First-principles data

At the r2SCAN meta-GGA level, Fe4IrPdSi2 (space group P-4m2) shows a density of states within about 0.2 eV of the Fermi level of 0.334 states/eV per atom, a spin polarisation near the Fermi level of 15.74 %, a largest spin moment on one atom of 3.038 μB and an orbital moment of the most magnetic element of 0.044 μB.

According to AM05, In3As2Sb (space group P-3m1) (remark: doubtful: it includes the strain energy of another functional's geometry) has a formation energy of -0.1 eV per atom.

According to HSE06 hybrid DFT, Mg3TeSe2 (space group Immm) ((010)-plane biaxial strain: +2%) has a calculated band gap of 1.5 eV.

According to HSE06 hybrid DFT, cubic CoGe ((001)-plane biaxial strain: -1.2%) has a calculated band gap of 0.0 eV. In the lab, unstrained CoGe (P213) shows a band gap of 0 eV (metallic, no gap).

According to SevenNet-0 (machine-learned potential), YFeC2 (space group Amm2) has a shear modulus (Hill average) of 63.40 GPa, a Young's modulus (Hill average) of 167.6 GPa, a Poisson's ratio (Hill average) of 0.322, a longitudinal speed of sound in a polycrystal of 6.520 km/s, a transverse speed of sound in a polycrystal of 3.341 km/s and an elastic Debye temperature of 482.2 K.

At the PBEsol+D3(BJ) level, Ge2H6O2S (space group Cmcm) (under uniaxial strain of -1.5% in the [010] direction) shows a hole mass (harmonic mean over directions) of 1.440 m_e.

According to MACE-MPA-0 (machine-learned potential), Zr2CrIr2CuGa2 (space group P-4m2) (remark: without LO-TO splitting) has a highest zone-center phonon of 222 cm⁻¹.

At the r2SCAN meta-GGA level, SrCd2As2 (space group P-3m1) (under uniaxial strain of -0.8% in the [0001] direction) (remark: without LO-TO splitting) shows a highest zone-center phonon of 166 cm⁻¹.